compound, symmetry, case, functional, remark, result, experiment
Co3GeSi2Ti3, "P-62m, #189", 6 GPa, LDA, -, DOS within ~0.2 eV of E_F 0.717 states/eV per atom, -
MnNiO2, "I41/amd, #141", -, PBE, -, DOS within ~0.2 eV of E_F 0.609 states/eV per atom; degree of spin polarisation around E_F -0.31 %; largest local spin magnetic moment μ_spin 4.107 Bohr magnetons, -
CMoNZr, "P3m1, #156", -, rev-vdW-DF2, -, DOS within ~0.2 eV of E_F 0.726 states/eV per atom; average v_F 3.100 10⁵ m/s, -
NiSi4Ta3, "Pm, #6", -, rSCAN, -, DOS within ~0.2 eV of E_F 0.410 states/eV per atom, -
Fe2O3, R-3c, +2% uniaxial strain along [11-20], PBE, -, DOS within ~0.2 eV of E_F 0.713 states/eV per atom; degree of spin polarisation around E_F -97.47 %; largest local spin magnetic moment μ_spin 0.945 Bohr magnetons; strain energy 0.285 meV per atom; applied uniaxial stress (σ > 0 for tension) 2.910 GPa, "unstrained Fe2O3 (α, corundum, R-3c): ordered moment 5 μB (for Fe, approximate, neutron diffraction)"
rock-salt AsLa, "Fm-3m, #225", (001) in-plane biaxial strain of +4.5%, PBE, doubtful, DOS within ~0.2 eV of E_F 0.073 states/eV per atom, -
CN2Ta3, "Amm2, #38", (010) in-plane biaxial strain of +1.5%, MS2, "doubtful: the average over energy may be far from the value at the Fermi level itself, and can even change the other way", DOS within ~0.2 eV of E_F 0.217 states/eV per atom, -
RhSn, "P63/mmc, #194", -, PBEsol, -, DOS within ~0.2 eV of E_F 0.373 states/eV per atom; average v_F 7.716 10⁵ m/s; intraband plasma frequency ω_p (isotropic average) 6.127 eV; Drude ħω_p (ab-plane component) 6.904 eV; c-axis Drude plasma frequency 4.157 eV; orientationally averaged ρλ figure of merit 11.42 10⁻¹⁶ Ω m², -
YMgBiSb, P4/nmm, -, PBE, -, DOS within ~0.2 eV of E_F 0.544 states/eV per atom, -
CuO, "P42/mmc, #131", -, PBEsol, -, DOS within ~0.2 eV of E_F 0.546 states/eV per atom; average v_F 3.062 10⁵ m/s; G_VRH 23.17 GPa; E_Hill 66.38 GPa; elastic stiffness constant C11 220.8 GPa; elastic stiffness constant C12 87.06 GPa, "CuO (C2/c): shear modulus 47 GPa (polycrystal, measured elastic data extrapolated to full density), Young's modulus 125 GPa (polycrystal, measured elastic data extrapolated to full density)"
HfZrCN, P3m1, +2.4% uniaxial strain along [1-100], r²SCAN+rVV10, -, DOS within ~0.2 eV of E_F 0.292 states/eV per atom; average v_F 5.439 10⁵ m/s; strain energy 9.043 meV per atom; applied uniaxial stress (σ > 0 for tension) 9.897 GPa, -
CaTaTe3, "P63/mmc, #194", using the SrTaTe3 cell parameters, PBEsol, -, DOS within ~0.2 eV of E_F 0.495 states/eV per atom, -
Ga4AsSb3, P-43m, -, PBE+D3(BJ), doubtful, DOS within ~0.2 eV of E_F 0.021 states/eV per atom, -
PdGe, P63/mmc, started as NiAs type, SCAN, -, DOS within ~0.2 eV of E_F 0.382 states/eV per atom; average v_F 8.771 10⁵ m/s, -
Ge2Si2TaTi, "F222, #22", [100] axis strained uniaxially by -2.25%, r2SCAN, -, DOS within ~0.2 eV of E_F 0.259 states/eV per atom; strain energy 8.060 meV per atom; applied uniaxial stress (σ > 0 for tension) -7.622 GPa, -
Ag2AlCu2, "Immm, #71", (100) in-plane biaxial strain of -1.2%, LDA, -, DOS within ~0.2 eV of E_F 0.274 states/eV per atom, -